{"compound": "calcium chloride iodide (CaICl)", "space_group": "C2/m, monoclinic", "method": "HSE", "calculated bandgap energy [eV]": 5.27}
{"compound": "LiCrPb6S2", "space_group": "Cm", "method": "GGA-PBEsol", "magnetic moment per atom [μB/atom]": 0.00}
{"compound": "hafnium titanium selenide (HfTiSe4)", "space_group": "P2/m, monoclinic", "method": "r²SCAN+rVV10", "volume per atom [Å³/atom]": 23.7}
{"compound": "LiCu2P", "space_group": "P-3m1", "method": "r²SCAN", "magnetic moment per atom [μB/atom]": 0.00}
{"compound": "YBCS", "space_group": "Immm", "method": "r²SCAN", "E_form [eV atom⁻¹]": -1.10}
{"compound": "sodium palladium carbide (Na2PdC2)", "space_group": "P-3m1, trigonal", "method": "r²SCAN", "volume per atom [Å³/atom]": 17.9}
{"compound": "Cs2PbBr4Cl2", "space_group": "I4/mmm, tetragonal", "method": "r²SCAN+rVV10", "calculated bandgap energy [eV]": 0.57}
{"compound": "NaTa3BS4", "space_group": "Pm, monoclinic", "method": "r²SCAN", "density ρ [g/cm3]": 7.08, "energy above the lowest-energy combination of other phases [meV/atom]": 9, "E_coh per atom [eV atom⁻¹]": 6.01, "DOS(EF) [per eV per atom]": 0.26}
{"compound": "Rb2AuBi intermetallic", "space_group": "Cmcm, orthorhombic", "method": "r²SCAN+rVV10", "E_form [eV atom⁻¹]": -0.49}
{"compound": "AGSe (AgGaSe2)", "space_group": "Pna2_1, orthorhombic", "method": "GGA-PBE", "volume per atom [Å³/atom]": 25.8, "experiment": "AgGaSe2 (I-42d): volume = 24.26 Å³/atom (diffraction)"}
{"compound": "Th2Ti2Sb2O3", "space_group": "I4/mmm", "method": "r²SCAN", "E_form [eV atom⁻¹]": -2.36}
{"compound": "FeS", "space_group": "Pnma", "method": "r²SCAN", "density ρ [g/cm3]": 3.79, "E_coh per atom [eV atom⁻¹]": 4.31, "DOS(EF) [per eV per atom]": 0.508, "experiment": "FeS (NiAs type, P63/mmc): cohesive energy = 4.14 eV per atom; FeS (α, P-62c): density = 4.74 g/cm³"}